RbScSe2 (R-3m) / r2SCAN / net magnetic moment μ: 0.00 μB per atom
Hf3ZrP4 (P3m1) / r2SCAN, for the best-conducting or the mean polarisation (remark: above a zero of ε1 at 2.03 eV that is too damped to count) / first plasmon energy Ep (best-conducting or mean polarisation): 19.78 eV
thallium indium vanadium oxide Tl2In2V2O7 (P-3m1, No. 164) / r2SCAN+rVV10 / net magnetic moment μ: 0.00 μB per atom
LuBO3 (Cmcm) / r2SCAN / low-frequency dielectric constant: 10.2
cesium titanium hydride Cs2TiH6 (R32, No. 155) / r2SCAN / theoretical density: 2.57 g/cc / decomposition energy (negative if stable): 132 meV/atom / cohesive energy (E_coh): 2.39 eV per atom
B2 ScRu / r2SCAN, for the best-conducting or the mean polarisation / first plasmon energy Ep (best-conducting or mean polarisation): 11.07 eV
Ti6C3O4 (R-3m, No. 166) / r2SCAN+rVV10 / net magnetic moment μ: 0.00 μB per atom
LuAu2Al (Fm-3m) / r2SCAN / calculated band gap: 0.00 eV
Ba2AgPS (P6_3/mmc, No. 194) / BEEF-vdW / calculated smallest valence-to-conduction band separation at the same k-point: 0.87 eV
K4ZnBeO4 (I222) / r2SCAN / net magnetic moment μ: 0.00 μB per atom
lutetium palladium bismuth arsenide Lu3Pd3Bi2As (P-62m, No. 189) / a learned potential, Reuss's bound at 300 K, on a structure that the potential relaxed and DFT didn't / KR (300 K, MLIP): 93.6 GPa
cesium mercury arsenide CsHgAs (C2/m, No. 12) / r2SCAN / volume per atom: 37.8 Å³/atom
LiCu2Sn (P63/mmc) / r2SCAN, from the optical spectrum / plasma frequency of the conduction electrons: 6.15 eV
zinc tin nitride ZnSnN2 (I-42d, No. 122), temperature: 300 / Boltzmann equation in PET-MAD, on a structure that the potential relaxed and DFT didn't / Tr(κL)/3 at 300 K (BTE, ML interatomic potential): 47.21 W m-1 K-1 / κph at 300 K along the most thermally conductive direction, from the BTE using a machine learning potential (MLP): 48.71 W m-1 K-1 / κL along the lowest-κ direction at 300 K (MLIP, BTE): 46.45 W m-1 K-1 / highest-to-lowest directional ratio of lattice thermal conductivity κl at 300 K obtained by solving the BTE with a machine learning potential (MLP): 1.05 / direction-averaged LTC in the isotopically pure limit at 300 K (MLP-based phonon BTE): 54.66 W m-1 K-1 / average fractional linewidth Γ/ω at T = 300 K from the phonon BTE with an ML potential: 0.4 %
yttrium oxide YO (Fm-3m, No. 225) / r2SCAN / theoretical density: 6.32 g/cc / decomposition energy (negative if stable): 233 meV/atom / cohesive energy (E_coh): 6.47 eV per atom / electronic density of states at the Fermi level N(EF): 0.39 per eV per atom
zirconium technetium beryllium silicide Zr3Tc3BeSi2 (P-62m, No. 189) / r2SCAN / theoretical density: 7.47 g/cc / decomposition energy (negative if stable): 56 meV/atom / cohesive energy (E_coh): 6.14 eV per atom / electronic density of states at the Fermi level N(EF): 0.73 per eV per atom
silver chromium titanium sulfide AgCrTiS4 (P2/m, No. 10) / r2SCAN+rVV10 / net magnetic moment μ: 0.00 μB per atom
CrVO4-type GaPO4 (Cmcm) / r2SCAN / calculated smallest valence-to-conduction band separation at the same k-point: 4.35 eV; vs measured: GaPO4 (P3121): band gap 7.1 eV
strontium lanthanum nitride Sr2LaN2 (P-3m1, No. 164) / r2SCAN+rVV10 / volume per atom: 24.7 Å³/atom
lithium yttrium iodide LiYI4 (P2/m, No. 10) / r2SCAN+rVV10 / net magnetic moment μ: 0.00 μB per atom
CsKAu (C2/m) / r2SCAN / photon-energy span of the optically clear window above the lowest-lying plasmon mode: 0.00 eV / width of the hyperbolic energy window: 0.00 eV / C* (CIE L*C*h): 5 / L*: 41 / a* (+ red, − green): 4 / b* value: -3
Na4WMo3O14 (C2/c) / r2SCAN+rVV10 / maximum Brillouin figure of merit n⁷p²/(ρv): 270 10⁻⁹ m² s/kg / mean refractive index change per unit pressure: 11.27 10⁻³ per GPa / maximum stress-optic coefficient: 6.9 per TPa / largest longitudinal-mode acousto-optic figure of merit: 7.72 10⁻¹⁵ s³/kg
intermetallic LaRh3Ga2 (P6/mmm, No. 191) / r2SCAN+rVV10 / net magnetic moment μ: 0.00 μB per atom
Mg5Pd4As3 (P-43m) / r2SCAN, for the best-conducting or the mean polarisation / first plasmon energy Ep (best-conducting or mean polarisation): 2.63 eV